Simulation summary

- trigonal Ta2Si4C5Ge [P3m1]: rev-vdW-DF2 formation energy -0.01 eV atom⁻¹
- tetragonal Sr3CuFe2O6 [P4/mmm]: DFT (PBEsol) net spin moment 0.55 Bohr magnetons per atom
- beta-NbRu: optB86b-vdW mean atomic volume 15.8 A^3/atom [lab value: volume 16.14 Å³/atom (diffraction)]
- tetragonal MgCuSe2 [P4mm]: r²SCAN+rVV10 calculated band gap 0.00 eV
- monoclinic Cs4PbSnSe6 [Cm]: DFT (PBE) electron effective mass 0.66 m0
- GaAlSb2 [P3m1]: PET-MAD-S 1.6 (machine-learned potential) K0 51 GPa
- In3Cl2I [P-6m2]: DFT (PBE) formation energy -0.72 eV atom⁻¹
- rhombohedral YIn2GaO6 [R3], on the lattice of ScIn2GaO6: DFT (PBEsol) calculated direct band gap 2.623 eV
- tetragonal K2AgBiSb2 [P-4m2]: RPBE formation energy -0.29 eV atom⁻¹
- ilmenite-type zinc metagermanate [R-3], at 4.5 GPa: DFT (PBEsol) change in cell volume -2.288 %
- alpha-lithium aluminum oxide, -1.2% biaxial strain in the (0001) plane: rigid-ion Morse (force field) E_strain 3.852 meV atom⁻¹, direction-averaged in-plane stress σip (positive for tension) -6.610 GPa
- cubic potassium hexabromoplatinate: DFT (r2SCAN) mean atomic volume 31.0 A^3/atom [lab value: volume 30.80 Å³/atom (diffraction)]
- trigonal ZrSnS2Se2 [P3m1], on the lattice of TiSnS2Se2: B3LYP calculated band gap 1.30 eV
- tetragonal ordered Cd0.4Mg0.6O [I-4m2]: DFT (PBE) (remark: doubtful: it includes the strain energy of another functional's geometry) formation energy -1.93 eV atom⁻¹
- tetragonal Hg2ZnTe3 [I-4m2]: PET-MAD-S 1.6 (machine-learned potential) formation energy -0.33 eV atom⁻¹
- hexagonal yttrium chloride [P6_3/m]: rSCAN (remark: doubtful: it includes the strain energy of another functional's geometry) formation energy -2.59 eV atom⁻¹ [lab value: YCl3 (C2/m): formation enthalpy -974.3 kJ/mol, or -2.524 eV/atom (298 K)]
- monoclinic ordered Si1.5Ge1.5N4 [Cc]: DFT (PBEsol) calculated band gap 3.43 eV
- orthorhombic titanium orthosilicate [Cmmm], -0.75% uniaxial strain along [100]: rSCAN calculated band gap 1.47 eV
- trigonal La3AlO6 [P3m1]: MACE-MPA-0 (machine-learned potential) lowest zone-center optical phonon frequency (negative if imaginary) -221.1 cm^-1
- Co4B3 [C2/c], -3% uniaxial strain along [010]: PET-OMat-S (machine-learned potential) E_strain 6.158 meV atom⁻¹, uniaxial stress (tension positive) -7.815 GPa
- monoclinic lutetium scandate [P2/m]: RPBE (remark: doubtful: it includes the strain energy of another functional's geometry) formation energy -3.20 eV atom⁻¹
- hexagonal Ti2V2Ru3Co5 [P6_3/mmc]: DFT (PBE) net spin moment 0.46 Bohr magnetons per atom
- Bi3SbSeTe5 [Cm]: PBE+D3 (remark: doubtful: the gap is so narrow that the bands may be crossed or inverted) calculated direct band gap 0.111 eV
- YGe2SbS5, ultrathin sheet: DFT (r2SCAN) (remark: doubtful) electron affinity χ 4.65 eV